Simulation summary

compound; symmetry; theory; remark; magnetization M [μ_B/atom]; measured
CeCu2Si2; I4/mmm; BEEF-vdW; in its own antiferromagnetic order; 0.00; -
La5Si3; I4/mcm; HSE06; -; 0.11; -
Th3P4-type La3Se4; -; revTPSS; -; 0.00; -
rhombohedral samarium; -; PBE; 4f moments left out; 0.00; -
Ir3Ge7-type molybdenum antimonide; -; vdW-DF3-opt2; -; 0.00; -
C15 ZrZn2; Fd-3m; r²SCANh; -; 0.36; saturation moment per atom 0.05667 μB (quoted from earlier work)
titanium silicon carbide; P6_3/mmc; revTPSS; -; 0.00; -
chalcopyrite AgFeSe2; -; BLYP; in its own antiferromagnetic order; 0.00; -
LuFe2O4; R-3m; optB86b-vdW; in its own antiferromagnetic order; 0.00; saturation moment per atom 0.4143 μB (charge-ordered layered rhombohedral-derived, magnetisation)
D019 Mn3Ge; -; BLYP; in its own antiferromagnetic order; 0.00; Mn3Ge (D0_22, I4/mmm): saturation moment per atom 0.23 μB (298 K, composition Mn3.4Ge)
PdCrO2; R-3m; AM05; in its own antiferromagnetic order; 0.00; -
wolframite-type manganese molybdate; P2/c; r²SCAN; in its own antiferromagnetic order; 0.00; -